Computed values

Mg3MoO6 (No. 146), Ag at an interstitial site | r²SCAN (remark: with one Mg atom pushed out of its site) | binding energy of a single interstitial Ag atom: -3.46 eV | relaxation volume of one Ag interstitial: 17.7 Å^3
Zn2VN3 (No. 36) | the study of doping limits (r2SCAN, against HSE06's band edges) | n-type Fermi-level pinning position below the conduction band edge: -0.44 eV | p-type dopability limit above the valence band edge: 1.07 eV | max(n-type doping limit below CBM, p-type doping limit above VBM): 1.07 eV
TbTeBr (No. 59) | HSE06 (remark: 4f levels left out) | calculated smallest direct band-gap energy E_g,dir: 2.06 eV | calculated band gap with SOC: 1.76 eV
Sr4CaO5 (No. 166), (10-110)-oriented surface | the study of adsorption in HSE06 (starting from r2SCAN's structures) | HSE06-calculated fluorine adsorption energy ΔE_F: 0.851 eV
Cr2SnTeO8 (No. 65), neutral O vacancy defect, O-rich conditions | r2SCAN+U | formation energy E_f: 3.47 eV
LaAlGe2O7 (No. 14) | r²SCAN | bulk modulus: 142 GPa
Nb4WSi3 (I4/mcm), (111) surface | r²SCAN | work function φ: 4.26 eV
Y16TaMo15O48 (No. 2), (112)-oriented surface | r2SCAN+U | specific surface energy: 1.46 J/m²
Ca2Co12P7 (No. 174) | r²SCAN | maximum local magnetic moment: 1.37 μB | saturation magnetic polarisation J_s: 0.36 T | magnitude of the spin polarisation P at the Fermi energy: 47 % | energy gain of the FM state over the most stable alternative spin configuration: 22 meV per magnetic atom
LaB2O4Cl (P-1) | r²SCAN | density: 3.99 g/cc | energy above the lowest-energy combination of other phases: -10 meV atom⁻¹ | cohesive energy E_c: 6.55 eV/atom
orthorhombic CaTiO3 (Pnma) | PBE0 | total magnetic moment per atom: 0.00 μ_B/atom
2H-WTe2 (P63/mmc) | HSE06 | calculated smallest direct band-gap energy E_g,dir: 1.35 eV
CsMo6Te7 (R-3), (3-1-21) surface | RPBE | work function φ: 4.34 eV
Pd2Ga (No. 62), (210)-oriented surface | RPBE (remark: on (210), next to Pd) | activation barrier E_a for dissociating gaseous H2 on the surface, calculated with the RPBE functional: 0.18 eV | RPBE transition-state energy for H2 dissociation: 0.18 eV | RPBE energy of H2 fragments coadsorbed on neighboring sites: -0.31 eV
Pb7Ni8AlI8O48 (P1) | HSE06 | volume: 13.2 Å³ per atom
Bi2SnS4 (No. 166), Rh replacing Sn | the study of a defect in HSE06 (with r2SCAN+rVV10's lattice and size correction) | HSE06 donor ionization energy: 0.20 eV | HSE06 ionization energy of the deepest defect level, measured from the nearer band edge: 0.47 eV
NbSeS (No. 62) | r2SCAN+rVV10 | volume: 21.1 Å³ per atom
LiMgPdSb (No. 216) | r2SCAN+rVV10 | density: 6.34 g/cc | energy above the lowest-energy combination of other phases: 83 meV atom⁻¹ | cohesive energy E_c: 3.27 eV/atom | Fermi-level density of states: 0.09 per eV per atom
BiGa2S4 (No. 126) | HSE06 | calculated smallest direct band-gap energy E_g,dir: 3.44 eV
C6H8N4 (No. 33) | r2SCAN, with faces that a learned potential relaxed and DFT didn't | 5 nm particle formation energy from slabs optimized with a machine learning potential rather than DFT: -0.032 eV/atom
lorenzenite (Na2Ti2Si2O9) | r2SCAN+U | formation enthalpy: -3.05 eV/atom
double perovskite barium holmium niobate | r²SCAN (remark: 4f moments left out) | total magnetic moment per atom: 0.00 μ_B/atom
Na6Si2Se7 (No. 15) | r²SCAN | volume: 25.8 Å³ per atom [observed: volume 25.80 Å³/atom (diffraction)]
CdIn4Sb4Te (P1) | r2SCAN+rVV10 | calculated VBM–CBM gap: 0.25 eV